Calculated properties

At the MACE-MPA-0 (machine-learned potential) level, monoclinic CaAgInSe₃ (Cm) (remark: without LO-TO splitting) shows a highest Γ-point phonon frequency of 209 cm⁻¹.
At the r²SCAN level, trigonal CoNiW₂As₄ (P-3m1) (remark: without LO-TO splitting) shows a highest Γ-point phonon frequency of 273 cm⁻¹.
According to GGA-PBEsol, Ga2AlBP4 (R3m) (-1.5% biaxial strain in the (11-20) plane) (remark: without LO-TO splitting) has a highest Γ-point phonon frequency of 737 cm⁻¹.
At the GGA-PBEsol level, orthorhombic GaAl₂PSb₂ (Imm2) (remark: without LO-TO splitting) shows a highest Γ-point phonon frequency of 420 cm⁻¹.
At the HSE level, monoclinic LaGaSeS (Pm) (remark: without LO-TO splitting) shows a highest Γ-point phonon frequency of 232 cm⁻¹.
According to MACE-MPA-0 (machine-learned potential), cubic MoSi (P2₁3) (at the lattice parameters of VSi) (remark: without LO-TO splitting) has a highest Γ-point phonon frequency of 462 cm⁻¹.
At the GGA-PBEsol level, cubic Pb₃P₄ (P-43m) (remark: without LO-TO splitting) shows a highest Γ-point phonon frequency of 261 cm⁻¹.
According to WC, cubic PtAg₃ (Pm-3m) (uniaxial strain ε = -1% along [001]) (remark: without LO-TO splitting) has a highest Γ-point phonon frequency of 193 cm⁻¹.
According to HSE, hexagonal NiB (P6₃/mmc) (remark: without LO-TO splitting) has a highest Γ-point phonon frequency of 1141 cm⁻¹.
At the GGA-PBEsol level, Li2O (Fm-3m) (remark: without LO-TO splitting) shows a highest Γ-point phonon frequency of 537 cm⁻¹. Measurements on Li2O (Fm-3m) find a highest zone-centre phonon of 520 cm⁻¹ (antifluorite, powder, Raman spectroscopy).
According to CHGNet 0.3.0 (machine-learned potential), hexagonal Pt₂Te (P6₃/mmc) (uniaxial strain ε = +4.5% along [1-100]) (remark: without LO-TO splitting) has a highest Γ-point phonon frequency of 151 cm⁻¹.
At the GGA-PBEsol level, stannite Cu₂HgGeS₄ ((110)-plane biaxial strain: +1%) (remark: without LO-TO splitting) shows a highest Γ-point phonon frequency of 361 cm⁻¹.